Computed values

In the lab, undoped SnS2 (4-layer polytype, P63mc) shows a band gap of 2.22 eV (optical absorption). Within evGW0@PBEsol, the Pb$_{Sn}$ defect in 4H-stannic sulfide (1 in 8) is found to have a calculated widest gap in the density of states around E$_{F}$ of 0.981 eV and a calculated HOMO-LUMO energy gap ΔE$_{HL}$ of 0.981 eV.